* ordered Sn0.5Si0.5O2(010) surface in No. 65, 12.9 Å film: PBEsol electron affinity (EA) 5.82 eV
* 3R-InSe, nanosheet, 1 layer: PBE+D3 electron affinity (EA) 4.35 eV; vs measured: InSe (layered, R3m): electron affinity 4.45 eV (few layers)
* Hf2ZrSe6 in No. 12, nanosheet, 1 layer: PBE+D3(BJ) electron affinity (EA) 5.03 eV
* wurtzite AlN(10-10) surface, 8.1 Å film: PBE+D3(BJ) electron affinity (EA) 2.99 eV; vs measured: AlN (wurtzite, P63mc): electron affinity 1.9 eV (298 K)